- Ga6AlN7 (space group C2/m): PBE volume per atom 9.5 Å3/atom
- PrN (space group Fm-3m): PBE volume per atom 16.3 Å3/atom; vs measured: volume = 17.12 Å³/atom (diffraction)
- In4BSb5 (space group #160): PET-OMat-S (machine-learned potential) volume per atom 32.8 Å3/atom
- WMoS2Se2 (space group P-6m2), -3.6% biaxial strain in the (0001) plane: GFN1-xTB (tight binding) (remark: doubtful: it relaxed to a cell whose proportions differ from the given one's by over 8%) volume per atom 17.1 Å3/atom
- GeSiN2O (space group P21), +0.75% biaxial strain in the (100) plane: revPBE+D3(BJ)-ATM volume per atom 12.9 Å3/atom
- In3AlO6 (space group R3), +2% biaxial strain in the (10-10) plane: SevenNet-0 (machine-learned potential) volume per atom 12.3 Å3/atom
- Zr3HfO8 (space group Pmmm): SevenNet-0 (machine-learned potential) volume per atom 11.3 Å3/atom
- ZnPbSSe (space group R3m): SevenNet-0 (machine-learned potential) (remark: doubtful: it relaxed to a cell whose proportions differ from the given one's by over 8%) volume per atom 26.0 Å3/atom